scheelite-type ThGeO4, -1.5% biaxial strain in the (001) plane by HSE03 → calculated band gap 5.94 eV
PtTe2 (Pa-3, no. 205) by HSE03 → calculated band gap 0.00 eV [experimental value: PtTe2 (layered 1T, P-3m1): band gap = 0.5 eV (monolayer, scanning tunneling spectroscopy)]
Pb3PtS8 (R-3m, no. 166) by HSE06 → calculated band gap 0.82 eV
tetragonal perovskite BaTiO3 by PBEsol → calculated band gap 1.77 eV [experimental value: band gap = 3.3 eV (perovskite, approximate)]
FePb2TaO6 (C2/m) by PBE → calculated band gap 0.54 eV
HfSn2S5Se, sheet, +1.2% biaxial strain in its plane by PBE0@PBE → calculated band gap 2.15 eV
Ba3ICl5, isolated sheet by HSE06@PBE → calculated band gap 5.92 eV
SnC3 (P-4m2, no. 115), +1.6% uniaxial strain along [001], other dimensions held by PBE0@PBE → calculated band gap 1.56 eV
B3As2Sb (Imm2, no. 44), Cm order by PBE → calculated band gap 0.84 eV
GaAlAsBi (I2_12_12_1, no. 24) by PBEsol → calculated band gap 0.00 eV
alpha-cristobalite SiO2 (P4_12_12, no. 92) by PBE → calculated band gap 5.50 eV [experimental value: SiO2 (quartz, P3121): band gap = 9.0 eV (approximate)]
Zn2SSe (P3m1, no. 156) by PBEsol → calculated band gap 1.44 eV